Crystal	Symmetry	System	Method	Result	experimental value
Ru$_{2}$BaB$_{2}$	Fddd	-	r2SCAN	net magnetic moment μ 0.00 μB/atom	-
ScLaSe$_{3}$	Pnma	-	r2SCAN+rVV10	mean atomic volume 25.6 Å3/atom	-
SnPtSc	P$\bar{6}$2m	-	r2SCAN	mean atomic volume 19.5 Å3/atom	SnPtSc (P-62c): volume = 19.13 Å³/atom (diffraction)
CaBeH4	I41/amd	-	r2SCAN	formation energy per atom -0.41 eV/atom	-
V$_{3}$LiO$_{6}$	Pnnm	double counting: following, kelvin: 600	PBEsol+DMFT at 600 K	magnetic-ion share of the DMFT DOS at the gap edge where that share is smaller (0 if gapless or if a wide band sets the gap) 76 %	-
V$_{2}$LiO$_{5}$	C2/m	-	r2SCAN+U	site magnetic moment (max.) 0.52 μB; volume magnetization μ$_{0M}$ 0.00 T; energetic preference for ferromagnetism over the lowest-lying alternative ordering -37 meV per magnetic atom	-
Re$_{2}$Mo$_{3}$B$_{4}$C$_{3}$	P$\bar{6}$m2	-	r2SCAN	ρ 10.51 g/cc; energy above the convex hull of competing phases 105 meV atom⁻¹; energy of cohesion 6.86 eV/atom; density of states at the Fermi energy 0.32 per eV per atom	-
VMnCl$_{5}$	C2/m	-	r2SCANh	mean atomic volume 24.6 Å3/atom	-
WTl$_{4}$O$_{5}$	F$\bar{4}$3m	-	r2SCAN	ρ 6.06 g/cc; energy above the convex hull of competing phases 93 meV atom⁻¹; energy of cohesion 4.39 eV/atom	-
Lu$_{2}$Pb$_{2}$O$_{7}$	Fd$\bar{3}$m	-	r2SCAN	formation energy per atom -2.25 eV/atom	-
CuVO3	Cmcm	-	r2SCAN	formation energy per atom -1.85 eV/atom	-
Ta$_{4}$SiSb$_{2}$I$_{2}$	C2/m	-	HSE06	calculated band gap 0.00 eV	-